PBE+D3(BJ) run on ZrSe2 [P-3m1] finished: volume = 24.2 Å³/atom
PBEsol run on GaAlO3 [#8] finished: volume = 10.0 Å³/atom
SevenNet-0 (machine-learned potential) run on Na2Ag2TeSe [#99], 1/1 superlattice finished: volume = 24.4 Å³/atom
LDA run on B2PSb [R3m] finished: volume = 14.4 Å³/atom
PET-OMat-S (machine-learned potential) run on AuPd2 [#164] finished: volume = 16.2 Å³/atom
MACE-MPA-0 (machine-learned potential) run on BiRuO3 [#161] finished: volume = 12.8 Å³/atom
PET-OMAD-S+D3(BJ) (machine-learned potential) run on Cd3ZnTe2Se2 [#6] finished: volume = 28.5 Å³/atom
PBEsol run on CsSnIClBr [#47], 3/3 superlattice (remark: doubtful: the k-mesh, or the interpolation on it, may be too coarse) finished: volume = 39.4 Å³/atom
PBE run on A15 Mo3Ir finished: volume = 15.5 Å³/atom
PBE run on CsLaHf2O6 [#38] finished: volume = 14.7 Å³/atom
PET-OMAD-S (machine-learned potential) run on Sc2AlN3 [Immm] finished: volume = 10.3 Å³/atom
WC run on ScInGaAlO6 [#146], 2/2 superlattice finished: volume = 10.5 Å³/atom
MACE-MPA-0 (machine-learned potential) run on WCrN2 [#194] finished: volume = 9.4 Å³/atom
PET-OMat-S+D3(BJ) (machine-learned potential) run on Zn2PBr [#156] finished: volume = 23.4 Å³/atom
SevenNet-l3i5 (machine-learned potential) run on MnFe6Co [#38] finished: volume = 11.4 Å³/atom
PET-OMat-S (machine-learned potential) run on delta2-MoN finished: volume = 10.0 Å³/atom [experiment: MoN (P63mc): volume 10.01 Å³/atom (diffraction)]
PET-OMat-S (machine-learned potential) run on In2AlGaN4 [#17], 2/2 superlattice finished: volume = 13.4 Å³/atom
rVV10 run on WMoSe2S2 [P3m1], 4 + 4 superlattice finished: volume = 19.9 Å³/atom
PBE run on MgZnO2 [#156], 1/1 superlattice finished: volume = 12.3 Å³/atom
MACE-MPA-0 (machine-learned potential) run on CuInO2 [P3m1] finished: volume = 14.5 Å³/atom [experiment: CuInO2 (R-3m): volume 13.60 Å³/atom (diffraction)]
SevenNet-l3i5 (machine-learned potential) run on LaScNb2O8 [#82] finished: volume = 12.9 Å³/atom
MACE-MPA-0 (machine-learned potential) run on AlInGa2N2As2 [#25], 2/2 superlattice (remark: doubtful: it relaxed to a cell whose proportions differ from the given one's by over 8%) finished: volume = 17.5 Å³/atom
PBEsol run on Sr2MgZnF8 [#123], 2/2 superlattice finished: volume = 13.0 Å³/atom
PBEsol run on FePdNiPt [#123], 1/1 superlattice finished: volume = 13.1 Å³/atom
MACE-MPA-0+D3(BJ) (machine-learned potential) run on CeHfO4 [#129], 2/2 superlattice finished: volume = 12.0 Å³/atom
PET-OMat-S (machine-learned potential) run on Ni2SeS [#187], 3/3 superlattice finished: volume = 14.4 Å³/atom
PBE run on FeRuCo2Ni2 [#6], 1/1 superlattice finished: volume = 11.6 Å³/atom
revTPSS run on Pb2GeSn [#115] finished: volume = 35.4 Å³/atom
PBE+D3(BJ) run on In3GaSe2S2 [#156] finished: volume = 26.5 Å³/atom
LDA run on fcc Pd finished: volume = 14.2 Å³/atom [experiment: volume 14.71 Å³/atom (diffraction)]
SevenNet-l3i5+D3(BJ) (machine-learned potential) run on Ga2InN3 [#156] finished: volume = 12.9 Å³/atom
r2SCAN run on Zr2CS MAX phase [#194] finished: volume = 15.5 Å³/atom [experiment: volume 15.12 Å³/atom (diffraction)]